First-principles data

r2SCAN+rVV10 gives BiPbSbZn in R3m a net magnetic moment μ of 0.00 μ_B/atom.

r2SCAN gives the (11-20) surface of HP-Bi2O3 in P31c a γ_surf of 0.52 J/m2.

r2SCAN predicts that the Cr5O14Sr5 (01-18) surface in R-3m has a γ_surf of 1.16 J/m2.

HSE06 predicts that Cu3BS4 in I-42m has a computed energy gap of 0.00 eV.

r2SCAN gives MgAl2S4 in Pnma an average volume per atom of 19.2 Å³ per atom. Measurements on MgAl2S4 (Pnma) find a volume of 19.10 Å³/atom (diffraction).

r2SCANh, of the electrons alone, at long wavelengths predicts that Ag2BeS4Si in I-4 has a n_max − n_min of 0.094 and an index of refraction (n) of 2.353.

r2SCAN+U+rVV10 predicts that copper(II) triflate in P-1 has an average volume per atom of 12.2 Å³ per atom. When it is measured, the volume is 13.02 Å³/atom (diffraction).

r2SCAN, with independent particles gives GaOTi3 in Pm-3m a thin-film extinction coefficient (k) at λ = 193 nm of 2.54, a thin-film refractive index (n) at λ = 193 nm of 0.97 and a thickness for OD 3 at 193 nm of 44 nm.

r2SCAN+rVV10 gives BiAlTeO6 in P312 a bulk modulus B of 159 GPa.

r2SCAN predicts that MnNi6Zn in P4/mmm has a net magnetic moment μ of 0.84 μ_B/atom.

r2SCAN+D4 predicts that Ag7Pt5 in Pm has a net magnetic moment μ of 0.00 μ_B/atom.

PBEsol gives the CoCuSc2Sn2 (10-13) surface in P3m1 (no spin) a γ_surf of 1.32 J/m2.

r2SCAN+rVV10 gives AlO3Sb in R-3 a bulk modulus B of 49 GPa.

r2SCAN gives In8La2Mg in P4/mmm a bulk modulus B of 50 GPa.

Meep, on r2SCAN+U with the gap of HSE06 predicts that MnAsO4·H2O in C2/c has a WGP extinction ratio at 193 nm of 8.5 dB and a pass-axis transmittance of the wire grid at 193 nm of 60 %.

r2SCAN+rVV10 predicts that the CuHf (1 1 0) surface in P4/nmm has a vacuum work function of 4.39 eV.